Volume: calculated and measured

### CaCl2·2H2O (Pbcn)
| source | value | notes |
|---|---|---|
| r²SCAN+rVV10 | 14.08 Å³/atom | calculated |
| lab | 14.76 Å³/atom | diffraction |

### C4H4Cl2HgN2O (P21/c)
| source | value | notes |
|---|---|---|
| HSE06+D3 | 13.76 Å³/atom | calculated |
| r²SCAN+D3(BJ) | 13.08 Å³/atom | calculated |
| rVV10 | 13.19 Å³/atom | calculated |
| lab | 13.60 Å³/atom | 295 K, diffraction |

### PdSb2 (Pa-3)
| source | value | notes |
|---|---|---|
| LDA | 22.01 Å³/atom | calculated |
| PBEsol | 22.48 Å³/atom | calculated |
| r2SCAN | 23.15 Å³/atom | calculated |
| lab | 22.45 Å³/atom | diffraction |
| lab | 22.51 Å³/atom | diffraction |

### Er3NiAl3Ge2 (P-62m)
| source | value | notes |
|---|---|---|
| r2SCAN | 18.64 Å³/atom | calculated |
| lab | 18.65 Å³/atom | 295 K, diffraction |

### Zr(HPO3)2 (P-3m1)
| source | value | notes |
|---|---|---|
| HSE06+D3(BJ) | 12.29 Å³/atom | calculated |
| LDA | 11.99 Å³/atom | calculated |
| r2SCAN | 13.12 Å³/atom | calculated |
| lab | 12.89 Å³/atom | diffraction |

### 12R-PbI2
| source | value | notes |
|---|---|---|
| MACE-MPA-0+D3(BJ) (machine-learned potential) | 42.44 Å³/atom | calculated |
| PBE+D3(BJ) | 41.64 Å³/atom | calculated |
| rVV10 | 42.8 Å³/atom | calculated |
| lab | 41.84 Å³/atom | diffraction |

### SrNiO2 (Cmcm)
| source | value | notes |
|---|---|---|
| PBE | 14.27 Å³/atom | calculated |
| HSE06 | 13.8 Å³/atom | calculated |
| r2SCAN | 13.8 Å³/atom | calculated |
| lab | 14.34 Å³/atom | diffraction |

### KPbPS4 (Pnma)
| source | value | notes |
|---|---|---|
| r²SCAN+rVV10 | 25.54 Å³/atom | calculated |
| lab | 26.24 Å³/atom | diffraction |